First-principles data

We ran PET-OMat-S (machine-learned potential) on KGeP (R3m) (remark: without LO-TO splitting) and found that its highest Γ-point phonon frequency is 342 cm-1.
When Ta₄Zr (#87) is calculated with PET-OMat-S (machine-learned potential) (remark: without LO-TO splitting), the highest Γ-point phonon frequency is 151 cm-1.
When Al₄Bi₄Ga₃In₃P₆ (#8) is calculated with PET-OMat-S (machine-learned potential) (remark: without LO-TO splitting), the highest Γ-point phonon frequency is 406 cm-1.
When Al₅Fe (#189) is calculated with SevenNet-0 (machine-learned potential) (remark: without LO-TO splitting), the highest Γ-point phonon frequency is 366 cm-1.
We ran SevenNet-l3i5 (machine-learned potential) on Ni₃Pt₄Rh (#139) (remark: without LO-TO splitting) and found that its highest Γ-point phonon frequency is 236 cm-1.
When C5H6O2 (P21/c) is calculated with r2SCAN+D3(BJ) (remark: without LO-TO splitting), the highest Γ-point phonon frequency is 3202 cm-1.
When MnMoPtNi (Pmmm) is calculated with MACE-MPA-0 (machine-learned potential) (remark: without LO-TO splitting), the highest Γ-point phonon frequency is 229 cm-1.
We ran PET-OMat-S (machine-learned potential) on Co₂CuPt₂ (#44) (remark: without LO-TO splitting) and found that its highest Γ-point phonon frequency is 238 cm-1.
When Ru3Ir4Co (Amm2) is calculated with SevenNet-l3i5 (machine-learned potential) (remark: without LO-TO splitting), the highest Γ-point phonon frequency is 222 cm-1.
When AuCsHgS₂ (#67) is calculated with MACE-MPA-0 (machine-learned potential) (remark: without LO-TO splitting), the highest Γ-point phonon frequency is 326 cm-1.
We ran MACE-MPA-0 (machine-learned potential) on AgAlCoTa (#216) (remark: without LO-TO splitting) and found that its highest Γ-point phonon frequency is 243 cm-1.
We ran PET-OMat-S+D3(BJ) (machine-learned potential) on Cl (chlorine) (#64) (external pressure of 1.5 GPa) (remark: without LO-TO splitting) and found that its highest Γ-point phonon frequency is 469 cm-1. Experimentally, Cl (Cmce) at ambient pressure has a highest zone-centre phonon of 539 cm⁻¹ (Raman spectroscopy).
We ran DFT-HSE06 on AgAuNiSn₂ (#156) (remark: without LO-TO splitting) and found that its highest Γ-point phonon frequency is 180 cm-1.
We ran DFT-r2SCAN on CoTi (#221) (remark: not the ground state; without LO-TO splitting) and found that its highest Γ-point phonon frequency is 244 cm-1.
When CuIn₂LiSe₄ (#121) is calculated with MACE-MPA-0 (machine-learned potential) (remark: without LO-TO splitting), the highest Γ-point phonon frequency is 344 cm-1.
We ran r2SCAN+D3(BJ) on C7H8O2Te (P-1) (at 4 GPa) (remark: without LO-TO splitting) and found that its highest Γ-point phonon frequency is 3250 cm-1.
When C₂F₂O₄Xe (#12) is calculated with rVV10 (remark: without LO-TO splitting), the highest Γ-point phonon frequency is 2280 cm-1.
We ran DFT-PBEsol on Ag₂AlBaS₄ (#121) (remark: without LO-TO splitting) and found that its highest Γ-point phonon frequency is 427 cm-1.
We ran SevenNet-l3i5 (machine-learned potential) on CuNb₅ (#123) (remark: without LO-TO splitting) and found that its highest Γ-point phonon frequency is 186 cm-1.
When Li₃PO₄ (lithium phosphate) (#121) is calculated with SevenNet-0 (machine-learned potential) (remark: without LO-TO splitting), the highest Γ-point phonon frequency is 954 cm-1. Experimentally, Li3PO4 (Pnma) has a highest zone-centre phonon of 1153 cm⁻¹ (powder, infrared absorption).
When Bi₂CoLa₄ (#11) is calculated with SevenNet-l3i5 (machine-learned potential) (remark: doubtful: it relaxed to a cell whose proportions differ from the given one's by over 8%; without LO-TO splitting), the highest Γ-point phonon frequency is 226 cm-1.
We ran rigid-ion Morse (force field) on BaCaSn2O6 (R32) (remark: without LO-TO splitting) and found that its highest Γ-point phonon frequency is 848 cm-1.
When ordered Sr₀.₅Ca₀.₅Te₂ (#125) is calculated with PET-OMat-S (machine-learned potential) (remark: without LO-TO splitting), the highest Γ-point phonon frequency is 182 cm-1.
When C₂₆H₂₆Cl₂N₂S₃ (#2) is calculated with PET-MAD-S 1.6+D3(BJ) (machine-learned potential) (remark: without LO-TO splitting), the highest Γ-point phonon frequency is 3193 cm-1.